Computed values

At the DFT-r2SCAN level, Ga3Al2P2Sb3 [No. 160] (under biaxial strain of +1% in the (0001) plane) shows an average volume per atom of 25.7 Å3/atom. According to DFT-HSE06, Ac2Lu2TeS5 [No. 38] has an average distance d_avg from Te to the 2 nearest atoms of 2.939 Å. Measurements on Ga2O3 (C2/m) at ambient pressure find a volume of 10.44 Å³/atom (273 K, diffraction). According to r2SCAN+D3(BJ), Ga2O3 [No. 206] (under an applied pressure of 6 GPa) has an average volume per atom of 9.6 Å3/atom. According to PBEsol on HSE06 bands + spin-orbit coupling, TeS2 [C2] (at 4 GPa) has a spherically averaged electron mobility μn (300 K) of 275.1 cm²/Vs and an isotropically averaged hole mobility (T = 300 K) of 190.3 cm²/Vs. At the rVV10 level, Hf3Ti2SSe9 [P3m1] shows a heat of formation of -1.23 eV/atom. At the PET-OMAD-S (machine-learned potential) level, Mg2HfO4 [No. 74] shows a lattice thermal conductivity at 300 K, averaged over x, y and z of 14.04 W/(m K) and a lattice thermal conductivity (κxx + κyy + κzz)/3 at 300 K with one isotope per element of 14.26 W/(m K). At the vdW-DF2 level, YLuO2H2 [No. 115] shows a hole effective mass mh* harmonically averaged over directions of 1.596 mₑ. According to DFT (LDA), ordered Pd2Ge0.5Si0.5 [No. 99] has a heat of formation of -0.60 eV/atom. At the DFT-PBEsol level, RaS [No. 194] shows an ε(0) of 12.2. According to PET-OMat-S (machine-learned potential), trigonal LiNbO3 (under biaxial strain of +1% in the (11-20) plane) has a lowest zone-centre optic mode frequency (negative when imaginary) of 143.6 cm-1. At the SevenNet-l3i5 (machine-learned potential) level, SnCd3SSe3 [No. 160] (under an applied pressure of 0.5 GPa) (remark: without LO-TO splitting) shows a maximum zone-center phonon frequency (no LO-TO splitting) of 205 cm-1. At the rev-vdW-DF2 level, AlAsSiSe [No. 156] shows an average volume per atom of 24.2 Å3/atom. At the DFT-r2SCAN level, YLuCu2Te4 [P2/m] (remark: without LO-TO splitting) shows a maximum zone-center phonon frequency (no LO-TO splitting) of 176 cm-1. According to DFT-r2SCAN, AcLu3O6 [No. 8] has a ⟨ε∞⟩ of 4.226 and a mean long-wavelength refractive index of 2.056. According to DFT-PBEsol, CaGa2TiO6 [No. 146] has a bulk elastic modulus of 175 GPa. At the evGW@r2SCAN level, ordered Sn0.5Ge0.5O2 [No. 119] shows a calculated electronic band gap of 4.11 eV.